In the lab, SbAsO4 (P21/m) shows a volume of 14.65 Å³/atom (diffraction). At the r2SCAN+rVV10 level, SbAsO4 (P21/m) shows a mean atomic volume of 14.6 A^3/atom.

At the HSEsol level, ordered AgMg₂Ga₀.₈₇₅Al₀.₁₂₅Te₄ (I4̄2m, #121) shows a magnetic moment per atom of 0.00 μ_B/atom.

At the r2SCAN level, ScInTe₃ (R3m, #160) shows a heat of formation of -0.93 eV atom⁻¹.

At the HSE06 level, Sc₃InS₆ (I4₁/amd, #141) shows a computed band-gap energy (incl. SOC) of 1.81 eV.

According to r2SCAN+rVV10, Ag2MgSiTe4 (I-42m) has a heat of formation of -0.29 eV atom⁻¹.

At the r2SCAN level, the ZrPd₄Au₄(110) surface (I4/mmm, #139) (remark: on (110), S next to Pd, H to Au and Pd) shows a r2SCAN energy of H₂S fragments coadsorbed on neighboring sites of -0.78 eV.

At the r2SCAN level, SrTh₃N₄ (P6₃/mmc, #194) (no spin) shows a heat of formation of -1.61 eV atom⁻¹.

According to the study of adsorption in HSE06 (starting from r2SCAN's structures), the CdAlSbS(102) surface (I2₁2₁2₁, #24) (slab: large) has an adsorption energy E_ads of H at the HSE06 level of 0.26 eV.

According to HSE06, Bi₂O₂(SeO₄) (C2/c, #15) has a computed electronic band gap of 3.68 eV.

At the r2SCAN level, Pd₅CuAs (P4/mmm, #123) shows a shear modulus of elasticity of 54 GPa and a Young's modulus of 146 GPa.

According to r2SCAN, N at an interstitial site (Nᵢ) in NiCu₃ (Pm3̄m, #221) has an interstitial nitrogen binding energy of -0.82 eV, a relaxation volume of one N interstitial of 9.2 Å³ and a change in total magnetic moment of the cell on adding one N atom of 0.00 μ_B.

According to r2SCAN+rVV10, the ThNbGe₂(111) surface (Pnma, #62) has a surface energy γ of 1.59 J/m².

At the r2SCAN+rVV10 level, NbTeS (R3m, #160) shows a mean atomic volume of 23.3 A^3/atom.

At the r2SCAN level, La8Hf15NbIr16 (P-4m2) shows a magnetic moment per atom of 0.00 μ_B/atom.

According to r2SCAN+rVV10, ScNb₂B₆ (P6/mmm, #191) has a shear modulus of elasticity of 232 GPa and a Young's modulus of 537 GPa.

At the r2SCAN, of the electrons alone, at long wavelengths level, Na₃Sr₂TaO₆ (C2/m, #12) shows a refractive index (RI) of 1.811 and a refractive index anisotropy (Δn) of 0.137.

At the r2SCAN+rVV10 level, K₂CdSnO₄ (Pmn2₁, #31) shows a heat of formation of -1.60 eV atom⁻¹.

At the r2SCAN+rVV10 level, a neutral vacant Pb site (Va_Pb) in rock-salt PbS (Pb-rich) shows an energy of formation of 1.93 eV.

When CaAl2O4 (orthorhombic) is measured, the formation enthalpy is -2326 kJ/mol. According to r2SCAN, CaAl2O4 (Cmcm) has a heat of formation of -3.24 eV atom⁻¹.

At the r2SCAN, against HSE06's band edges level, Zn-site Ag (Ag_Zn) in Zn₄V₂O₉ (P2₁, #4) shows a donor energy level below the bottom of the conduction band of 2.99 eV, an acceptor ionisation energy (E_A − E_V) of 1.79 eV, a depth of the defect's deepest level from the nearer band edge of 1.79 eV, a defect luminescence band maximum of 1.42 eV and a classical capture barrier of 0.65 eV.

According to r2SCAN, the (010) surface of Be15RuO16 (Cm) has a surface energy γ of 1.20 J/m².

According to r2SCAN+rVV10, NiPdSb₆ (C2/m, #12) has a magnetic moment per atom of 0.00 μ_B/atom.

According to PBEsol, the CeMgSn(111) surface (Pnma, #62) has a workfunction of 3.15 eV.

At the r2SCAN+U level, NiSeO₃ (Pnma, #62) shows a density of 5.59 g/cm^3 and a formation energy ΔE_cp relative to the most competing phases of 17 meV atom⁻¹.

At the r2SCAN level, a neutral O vacancy in Pb3HgNb2O9 (Cm) shows a change in total cell magnetization due to one vacancy of 0.00 μ_B.

At the r2SCAN level, Y₂CoAl₄Ge₂ (I4/mmm, #139) shows a bulk elastic modulus of 99 GPa.

According to r2SCAN, ScMg2Cu (I4/mmm) has a magnetic moment per atom of 0.00 μ_B/atom.

At the r2SCAN level, the TaIr₃Al₂(103) surface (P4/mmm, #123) shows a surface energy γ of 2.42 J/m².

According to r2SCAN, the ZrAl3-type Pd₃Tl(116) surface has a workfunction of 4.59 eV.

According to r2SCAN, Fe2Ni5Al (I4/mmm) has a mean atomic volume of 11.1 A^3/atom.

At the r2SCAN level, WBe₁₆Sn₇Ge₈As₃₂ (P4̄, #81) shows a mean atomic volume of 20.9 A^3/atom.

At the r2SCAN level, Ti2GaSb3 (P-4m2) shows a mean atomic volume of 20.3 A^3/atom.